AlB2-type ScB2 (P6/mmm, #191), at 5 GPa; PET-OMAD-S (machine-learned potential); volume: 9.6 Å3/atom [lab value: ScB2 (P6/mmm) at ambient pressure: volume = 10.08 Å³/atom (diffraction)]
alpha-quartz SiO2 (P3121), +3.6% uniaxial strain along [0001]; DFT-PBEsol (remark: doubtful); strain averaged over the two transverse directions: -0.101 %